DFT results

Compound	Space group	Case	lab value	Functional	Remark	Result
orthorhombic ordered Sn₀.₅Si₀.₅O₂	Cmmm, No. 65	-	-	PBE	-	longest Sn–neighbour distance in the first coordination sphere 2.104 Å
MgGeSe₂	-	two-dimensional (2D) nanosheet	-	GLLB-SC	-	theoretical minimum direct band gap 1.984 eV
NbPtS2Se2	P2/m	-	-	LDA (VWN)	-	theoretical bandgap 0.00 eV
orthorhombic In₂Ga₃Sb₂As₃	Imm2, No. 44	-	-	PET-OMAD-S (machine-learned potential)	without LO-TO splitting	ω_max(Γ) 240 cm^-1
tetragonal ordered Hf₀.₅Ti₀.₅O₂	P-4m2, No. 115	-	HfTiO4 (orthorhombic alpha-PbO2 type, disordered, Pbcn): formation enthalpy = -2034 kJ/mol (powder, 298 K, oxide-melt solution calorimetry with tabulated oxide enthalpies)	revPBE	doubtful: it includes the strain energy of another functional's geometry	enthalpy of formation -2.97 eV per atom
rhombohedral LiBiTi₂O₆	R3, No. 146	(0001) plane strained biaxially by -2%	-	HSE06	-	theoretical minimum direct band gap 4.191 eV
cubic BaLaTi₂O₆	Fm-3m, No. 225	sheared by +3.38% between the [001] and [110] axes	-	r2SCAN	-	D(E) averaged from about 0.2 eV below to about 0.2 eV above E_F 0.270 states/eV per atom; E_strain 4.639 meV atom⁻¹; shear stress 3.535 GPa
δ-YH2	Fm-3m	-	-	r2SCAN	-	D(E) averaged from about 0.2 eV below to about 0.2 eV above E_F 0.214 states/eV per atom; mean Fermi velocity ⟨v_F⟩ 6.754 10⁵ m/s
orthorhombic TaIr₂WO₈	Cmm2, No. 35	-	-	PET-OMAD-S (machine-learned potential)	doubtful: it relaxed to a cell whose proportions differ from the given one's by over 8%	VRH shear modulus G 93.26 GPa; E_VRH 250.3 GPa; Voigt-Reuss-Hill Poisson ratio ν_VRH 0.342; polycrystalline longitudinal elastic wave velocity v_l 5.966 km/s; v_t (polycrystal) 2.922 km/s; Debye temperature (elastic) 437.8 K
MgCoF4	Cmmm	-	-	PBEsol	-	volume 11.2 Å³/atom
cubic MnZn₃	Pm-3m, No. 221	-	volume = 14.38 Å³/atom (diffraction)	PBE	not the ground state	volume 13.8 Å³/atom
hexagonal Ag₂CuAl	P-6m2, No. 187	under 4 GPa	-	PBE	-	volume 15.3 Å³/atom
Cu3Au-type Ag₃Au	-	with the lattice vectors of Ag₃In	-	PBEsol	-	bulk modulus B 91 GPa
Sb₃InSe₂Te₄	-	two-dimensional (2D) nanosheet, uniaxially strained in-plane by -0.75%, normal to a shortest lattice vector	-	PET-OMat-S (machine-learned potential)	-	E_strain 0.224 meV atom⁻¹; σ_2D (uniaxial, tensile positive) -0.334 N/m
trigonal HgGeN₂	P3m1, No. 156	with the lattice vectors of CdGeN₂	-	PBEsol	-	D(E) averaged from about 0.2 eV below to about 0.2 eV above E_F 0.144 states/eV per atom
Bi5SbSe2Te7	P3m1	-	-	rVV10	-	enthalpy of formation -0.24 eV per atom
Ta3Nb3Sn2	Pmm2	-2% uniaxial strain along [100]	-	PBEsol	-	volume 18.0 Å³/atom
Ca3LaGe8	P-4m2	+1% biaxial strain in the (100) plane	-	r2SCAN	-	volume 23.7 Å³/atom
trigonal ordered Cd₀.₇₅Zn₀.₂₅Se	P3m1, No. 156	(0001) plane strained biaxially by -2.25%	-	PBEsol	-	volume 26.0 Å³/atom
TiSnSSe3	-	sheet, -2% uniaxial strain along a shortest lattice vector	-	LDA	-	σ_2D (uniaxial, tensile positive) -1.485 N/m
rhombohedral BaPbF₄	R-3m, No. 166	-	-	SevenNet-l3i5 (machine-learned potential)	-	bulk modulus B 62 GPa
GeSi8C	Imm2	+1.12% shear strain between [010] and [100]	-	PBE	-	theoretical bandgap 0.00 eV
hexagonal Ti₃Co₃Ge₂Si	P-6, No. 174	(0001) plane strained biaxially by -1%	-	PBEsol	-	D(E) averaged from about 0.2 eV below to about 0.2 eV above E_F 0.726 states/eV per atom; E_strain 2.336 meV atom⁻¹; average in-plane stress (tensile positive) -2.950 GPa
hexagonal ordered Hf₀.₃₇₅Zr₀.₆₂₅N	P-6m2, No. 187	P-6m2-type order, 12% pairs of dissimilar atoms	-	r2SCAN	-	enthalpy of formation -1.95 eV per atom
hexagonal Ta₅NbN₆	P-6, No. 174	+2.4% [11-20] uniaxial strain, lateral dimensions fixed	-	PBEsol	-	D(E) averaged from about 0.4 eV below to about 0.4 eV above E_F 0.115 states/eV per atom; E_strain 10.23 meV atom⁻¹; uniaxial tensile stress (negative in compression) 12.35 GPa
PbCdF4	P4/mmm	+3% uniaxial strain along [110]	-	GLLB-SC	-	theoretical minimum direct band gap 5.724 eV
monoclinic MnCo₂TiF₁₀	P2₁/c, No. 14	-	-	PBE+U	-	enthalpy of formation -2.94 eV per atom
trigonal ZrTaNb₄N₆	P3m1, No. 156	-	-	MACE-MPA-0 (machine-learned potential)	-	enthalpy of formation -1.13 eV per atom
orthorhombic Na₂YV₅O₁₅	Cmmm, No. 65	-	-	PBE+U	-	unit-cell parameter a 9.865 Å; cell parameter along the b axis 14.51 Å; lattice constant c 3.756 Å
orthorhombic TiWNb₅Ru₇	Amm2, No. 38	-	-	r2SCAN	-	D(E) averaged from about 0.4 eV below to about 0.4 eV above E_F 0.832 states/eV per atom
rhombohedral InGaAl₂O₆	R3, No. 146	-	-	r2SCAN	-	theoretical bandgap 3.53 eV
tetragonal CsYSn₂O₆	P4/mmm, No. 123	-	-	PBE	-	theoretical bandgap 0.79 eV